Calculated properties

Within PBEsol, hexagonal-diamond Ge in P63/mmc is found to have a bulk modulus of 66 GPa. In the lab, Ge (diamond, Fd-3m) shows a bulk modulus of 75 GPa (300 K). CsI in Fm-3m, no. 225 was studied in PBEsol, where its bulk modulus equals 10 GPa. Experimentally, CsI (CsCl structure, Pm-3m) has a bulk modulus of 11.9 GPa (from equation-of-state fit, high-pressure X-ray diffraction). Within SevenNet-0 (machine-learned potential), AlIn2N2P in I-4m2, no. 119 (remark: doubtful: it relaxed to a cell whose proportions differ from the given one's by over 8%) is found to have a bulk modulus of 96 GPa. In in I4/mmm (at 4 GPa) was studied in PBEsol, where its bulk modulus equals 64 GPa. Measurements on In (I4/mmm) at ambient pressure find a bulk modulus of 41.1 GPa (300 K). B2 MgAg in Pm-3m was studied in PBEsol, where its bulk modulus equals 73 GPa. Experiment gives MgAg (Pm-3m) a bulk modulus of 66.2 GPa (single crystal, 250 K, adiabatic). Within PBEsol, YScN2 in P3m1 is found to have a bulk modulus of 141 GPa. ordered Ba0.375Sr0.625 in I4/mmm, no. 139 was studied in PBEsol, where its bulk modulus equals 11 GPa. HgZnSe2 in R3m was studied in PBEsol, where its bulk modulus equals 56 GPa. TiCuIrAl in F-43m, no. 216 was studied in PBEsol, where its bulk modulus equals 195 GPa. NiCuAl2 in P4/mmm, no. 123 was studied in PET-OMAD-S (machine-learned potential), where its bulk modulus equals 137 GPa. face-centered cubic Pt (pressure: 5 GPa) was studied in PET-OMAD-S (machine-learned potential), where its bulk modulus equals 292 GPa. As measured, Pt (Fm-3m) at ambient pressure has a bulk modulus of 278.3 GPa (298 K, isothermal). BN in F-43m (at 20 GPa) was studied in PBEsol, where its bulk modulus equals 458 GPa. As measured, BN (cubic, F-43m) at ambient pressure has a bulk modulus of 369 GPa.